{"compound": "Ca₃Sn₂PbTe₆", "space_group": "C2/m", "method": "r²SCAN0", "cell volume per atom [Å3/atom]": 32.7}
{"compound": "Ti2Co", "space_group": "I4/mmm", "system": "at 8 GPa", "method": "HISS", "cell volume per atom [Å3/atom]": 14.1, "measured": "Ti2Co (Fd-3m) at ambient pressure: volume 12.70 Å³/atom (diffraction)"}